Crystal, Symmetry, Functional, Result, expt.
CrTcO4Cl, #2, HSE06, magnitude of the largest Cr magnetic moment within atomic spheres 2.43 μ_B; magnitude of the largest Tc magnetic moment within atomic spheres 0.40 μ_B; magnitude of the largest O magnetic moment within atomic spheres 0.11 μ_B, -
Ba2LaFe3O8, #123, HSE06, magnitude of the largest Fe magnetic moment within atomic spheres 3.94 μ_B; magnitude of the largest O magnetic moment within atomic spheres 0.19 μ_B, -
Rb3Mg2MnCl9, #164, HSE06, magnitude of the largest Mn magnetic moment within atomic spheres 4.48 μ_B, -
RbScVCl6, #163, HSE06, magnitude of the largest V magnetic moment within atomic spheres 2.50 μ_B, -
FeTe3O7Br, P21/c, HSE06, magnitude of the largest Fe magnetic moment within atomic spheres 3.88 μ_B; magnitude of the largest O magnetic moment within atomic spheres 0.16 μ_B, -
YCu7O12, Im-3, HSE06, magnitude of the largest Cu magnetic moment within atomic spheres 1.05 μ_B, -
Rb3MnF7, #127, HSE06, magnitude of the largest Mn magnetic moment within atomic spheres 2.53 μ_B, -
BaLa2VN4, #63, HSE06, magnitude of the largest V magnetic moment within atomic spheres 0.57 μ_B, -
Cs2NbI5Br, #107, HSE06, magnitude of the largest Nb magnetic moment within atomic spheres 0.69 μ_B, -
FePO4, P-1, HSE06, magnitude of the largest Fe magnetic moment within atomic spheres 3.95 μ_B; magnitude of the largest O magnetic moment within atomic spheres 0.10 μ_B, "FePO4 (Pnma): ordered moment 4.15 μB (for Fe, at 2 K, by neutron diffraction, on a powder)"
C5H10Cl3MoO2, #2, HSE06, magnitude of the largest Mo magnetic moment within atomic spheres 0.38 μ_B, -
AgZnCo2F8, Cmmm, HSE06, magnitude of the largest Co magnetic moment within atomic spheres 2.64 μ_B; magnitude of the largest Ag magnetic moment within atomic spheres 0.61 μ_B; magnitude of the largest F magnetic moment within atomic spheres 0.14 μ_B, -
Cs2SnVCl6, #225, HSE06, magnitude of the largest V magnetic moment within atomic spheres 2.51 μ_B, -
LiHg2CdF8, P-1, HSE06, magnitude of the largest Hg magnetic moment within atomic spheres 0.16 μ_B; magnitude of the largest F magnetic moment within atomic spheres 0.12 μ_B, -
Sr2La6Cu3IrO16, #12, HSE06, magnitude of the largest Cu magnetic moment within atomic spheres 0.71 μ_B; magnitude of the largest Ir magnetic moment within atomic spheres 0.52 μ_B; magnitude of the largest O magnetic moment within atomic spheres 0.11 μ_B, -
KTl2CuCl5, #72, HSE06, magnitude of the largest Cu magnetic moment within atomic spheres 0.67 μ_B, -
melilite-type Ba2FeGe2O7, -, HSE06, magnitude of the largest Fe magnetic moment within atomic spheres 3.36 μ_B, -
V(SeO3)2, P21/c, HSE06, magnitude of the largest V magnetic moment within atomic spheres 0.80 μ_B, -
Ni3(BO3)2 (nickel orthoborate), #58, HSE06, magnitude of the largest Ni magnetic moment within atomic spheres 1.73 μ_B, -
Mg14ZnVO16, #123, HSE06, magnitude of the largest V magnetic moment within atomic spheres 2.19 μ_B, -
Rb2MnP4O12, P21/c, HSE06, magnitude of the largest Mn magnetic moment within atomic spheres 4.31 μ_B, -
SrPaMo2O8, #82, HSE06, magnitude of the largest Mo magnetic moment within atomic spheres 0.96 μ_B; magnitude of the largest Pa magnetic moment within atomic spheres 0.15 μ_B, -
K2CeInBr8, #10, HSE06, magnitude of the largest Ce magnetic moment within atomic spheres 0.99 μ_B, -
CaPbVCl6, #163, HSE06, magnitude of the largest V magnetic moment within atomic spheres 2.50 μ_B, -
Sr2FeGaO5, Cmc21, HSE06, magnitude of the largest Fe magnetic moment within atomic spheres 3.84 μ_B; magnitude of the largest O magnetic moment within atomic spheres 0.23 μ_B, -
Rb2(O2)(OH), Fmmm, HSE06, magnitude of the largest O magnetic moment within atomic spheres 0.31 μ_B, -
Gd2MnSbO7, #74, HSE06, magnitude of the largest Gd magnetic moment within atomic spheres 6.86 μ_B; magnitude of the largest Mn magnetic moment within atomic spheres 3.42 μ_B, -
RhSnF6, #2, HSE06, magnitude of the largest Rh magnetic moment within atomic spheres 0.71 μ_B, -
Cr(SO4)2, P1, HSE06, magnitude of the largest Cr magnetic moment within atomic spheres 2.43 μ_B; magnitude of the largest O magnetic moment within atomic spheres 0.17 μ_B, -
Ag2OF2, C2/m, HSE06, magnitude of the largest O magnetic moment within atomic spheres 0.52 μ_B; magnitude of the largest Ag magnetic moment within atomic spheres 0.11 μ_B, -
MnIn3O6, #148, HSE06, magnitude of the largest Mn magnetic moment within atomic spheres 4.24 μ_B, -
YbCuW2O8, #13, HSE06, magnitude of the largest Yb magnetic moment within atomic spheres 0.98 μ_B, -